Simulation summary

Task: estimate the GW (G₀W₀@r²SCAN) result for Li$_7$AlTa$_2$O$_{10}$ (space group C2).
Answer: calculated band gap E$_g$ 6.26 eV

Q: What does hybrid DFT (HSE06) give for NiPdO$_4$ (space group P2/m)?
A: The calculated band gap E$_g$ is 2.31 eV.

Task: estimate the hybrid DFT (HSE06) result for TlSbF$_6$ (space group R$\bar{3}$).
Answer: calculated band gap E$_g$ 5.46 eV

Q: What does DFT (r2SCAN) give for LaWN3 (space group Ima2)?
A: The calculated band gap E$_g$ is 0.87 eV.
Measurements on LaWN3 (R3c) find a band gap of 1.2 eV (powder).

Task: estimate the DFT (r2SCAN) result for cubic perovskite SrTaO3 (space group Pm-3m).
Answer: calculated band gap E$_g$ 0.00 eV

Q: What does DFT (r2SCAN) give for Li3AuTe2 (space group Ibam)?
A: The calculated band gap E$_g$ is 1.32 eV.

Q: What does r²SCAN+rVV10 give for LaGeI (space group R$\bar{3}$m)?
A: The calculated band gap E$_g$ is 0.00 eV.

Task: estimate the hybrid DFT (HSE06) result for YScO$_2$Te (space group Cmmm).
Answer: calculated band gap E$_g$ 0.78 eV

Task: estimate the DD-RSH-CAM with spin-orbit coupling result for Ca$_2$PbI$_6$ (space group P$\bar{3}$1m).
Answer: calculated band gap E$_g$ 3.91 eV

Q: What does DFT (r2SCAN) give for Ni$_5$Bi$_2$As$_4$ (space group P$\bar{3}$m1)?
A: The calculated band gap E$_g$ is 0.00 eV.

Q: What does hybrid DFT (HSE06) give for ordered Cd$_{0.6}$Zn$_{0.4}$Cl$_2$ (space group R$\bar{3}$m)?
A: The calculated band gap E$_g$ is 3.69 eV.

Q: What does DFT-PBE give for Ca$_3$Au$_4$ (space group R$\bar{3}$)?
A: The calculated band gap E$_g$ is 0.00 eV.

Q: What does DFT (r2SCAN) give for tetragonal Fe$_2$B (space group I4/mcm)?
A: The calculated band gap E$_g$ is 0.00 eV.
In the lab, it shows a band gap of 0 eV (a metal, no gap).

Q: What does hybrid DFT (HSE06) give for BaCu$_2$Te$_2$ (space group I4/mmm)?
A: The calculated band gap E$_g$ is 0.77 eV.

Q: What does hybrid DFT (HSE06) give for ZnPdCl$_4$ (space group C2/c)?
A: The calculated band gap E$_g$ is 3.12 eV.

Q: What does r²SCAN+rVV10 give for BaMgSbF (space group P4/nmm)?
A: The calculated band gap E$_g$ is 1.54 eV.

Task: estimate the DFT (r2SCAN) result for CaCu2S2 (space group P42/m).
Answer: calculated band gap E$_g$ 0.97 eV

Task: estimate the hybrid DFT (HSE06) result for K3TlI4 (space group Pm-3m).
Answer: calculated band gap E$_g$ 3.30 eV

Q: What does DFT-PBEsol give for GaAlO$_3$ (space group Pna2$_1$)?
A: The calculated band gap E$_g$ is 3.46 eV.
Experimentally, GaAlO3 (alloy, R-3c) has a band gap of 6.45 eV (film, XPS energy-loss onset).

Q: What does DFT (r2SCAN) give for YThV$_2$Si$_2$ (space group P4mm)?
A: The calculated band gap E$_g$ is 0.00 eV.

Q: What does hybrid DFT (HSE06) give for TiOF$_2$ (space group C2)?
A: The calculated band gap E$_g$ is 4.24 eV.
In experiments on TiOF2 (cubic, Pm-3m), the band gap is 2.97 eV (powder, UV-Vis diffuse reflectance).

Task: estimate the evGW0 result for ilmenite-type NaNbO$_3$.
Answer: calculated band gap E$_g$ 6.66 eV
In the lab, NaNbO3 (orthorhombic perovskite, Pbcm) shows a band gap of 3.45 eV.

Task: estimate the DFT (r2SCAN) result for scheelite-type BaWO$_4$.
Answer: calculated band gap E$_g$ 5.25 eV

Q: What does DFT (r2SCAN) give for BaSc$_4$Au$_3$In (space group P4/nmm)?
A: The calculated band gap E$_g$ is 0.00 eV.

Q: What does hybrid DFT (HSE06) give for Li$_2$GeMoO$_6$ (space group R3)?
A: The calculated band gap E$_g$ is 3.77 eV.

Task: estimate the hybrid DFT (HSE06) result for tetrarooseveltite (BiAsO$_4$).
Answer: calculated band gap E$_g$ 4.41 eV

Task: estimate the r²SCAN+rVV10 result for Li$_3$CdTaO$_5$ (space group P$\bar{1}$).
Answer: calculated band gap E$_g$ 3.89 eV

Q: What does hybrid DFT (HSE06) give for ordered ZnTe$_{0.75}$Se$_{0.25}$ (space group P$\bar{4}$3m)?
A: The calculated band gap E$_g$ is 2.08 eV.

Task: estimate the DFT (r2SCAN) result for Ca2AlTaO6 (space group P21/c).
Answer: calculated band gap E$_g$ 4.76 eV

Task: estimate the r²SCAN+rVV10 result for Al$_2$Si$_2$O$_5$(OH)$_4$ (space group P1).
Answer: calculated band gap E$_g$ 5.76 eV

Task: estimate the DFT (r2SCAN) result for TiNb$_4$Ge$_3$ (space group I4/mcm).
Answer: calculated band gap E$_g$ 0.00 eV

Task: estimate the DFT (r2SCAN) result for delafossite CuCoO$_2$.
Answer: calculated band gap E$_g$ 1.05 eV